DFT results

Crystal	Symmetry	System	Theory	Remark	Result	measured
TiCrN2	R-3m	-	PBEsol	-	density of states within about 0.2 eV of the Fermi level 0.311 states/eV per atom; mean Fermi velocity 4.872 10⁵ m/s; spin polarisation near the Fermi level -36.30 %; largest spin moment on one atom 1.886 μB	-
Y4PS3	Pm-3m	-	PET-MAD-S 1.6 (machine-learned potential)	-	bulk modulus 91 GPa	-
Sr2TiSnO6	P4/mmm	on the lattice of Ba2TiSnO6	MACE-MPA-0 (machine-learned potential)	-	shear modulus (Hill average) 78.92 GPa; Young's modulus (Hill average) 192.3 GPa; elastic constant C11 211.4 GPa; elastic constant C12 63.87 GPa; elastic constant C13 62.93 GPa; elastic constant C33 222.4 GPa	-
Sn3CuO4	P4mm	+3% biaxial strain in the (100) plane	LDA	-	density of states within about 0.2 eV of the Fermi level 0.214 states/eV per atom; mean in-plane stress, positive in tension 2.078 GPa	-
Nb3TaN4	P-6m2	+1.5% uniaxial strain along [0001], other dimensions held	PBEsol	-	mean distance to the nearest neighbour 2.220 Å; shortest distance from N to its first shell of neighbours 2.215 Å; longest distance from N to its first shell of neighbours 2.238 Å	-
FePd	R-3m	-	PBE	-	magnetic moment 1.6 μB/atom	FePd (alloy, Fm-3m): saturation moment per atom = 1.685 μB (magnetic induction)
Zn2In2S5	P-3m1	-	vdW-DF-C09	-	formation energy -0.8 eV/atom	-
TaP	P-6m2	-2.25% biaxial strain in the (11-20) plane	r2SCAN	-	strain normal to the (11-20) plane 2.253 %	-
Bi3Ba4	I-43d	-	r²SCAN+rVV10	-	calculated band gap 0.0 eV	-
Zr2Ba3Te7	I4/mmm	-	r2SCAN	-	formation energy -1.5 eV/atom	-
Al3VO6	R3	-2% biaxial strain in the (0001) plane	PBE	-	volume 9 Å³/atom	-
1T-HfS2	-	+1% biaxial strain in the (0001) plane, other dimensions held	LDA	-	lowest optical phonon at the zone centre (negative if imaginary) 152.3 cm⁻¹	-
Cu2ZnHfSe4	I-42m	at 4 GPa	PBEsol	-	electron effective mass 0.54 m_e	-
AgP2SbSe6	C2	-	PBE+D3(BJ)	doubtful	electron effective mass 0.51 m_e	-
MgSnS2	P4mm	-	rev-vdW-DF2	doubtful	lattice constant c 4.085 Å	-
YAlO3	R-3c	-	LDA	-	calculated smallest direct gap 5.122 eV	-